Simulation summary

PBE0@PBE run on 3R-WS2 (R3m), sheet, 4 layers (remark: doubtful) finished: valence band maximum below the vacuum level = 5.47 eV; vs experiment: WS2 (R3m): ionisation energy = 5.74 eV (film, 1 layer)
PET-OMat-S (machine-learned potential) run on AuCuSn₈ (C222), (100) facet, 9.7 Å film finished: surface formation energy = 0.47 J/m2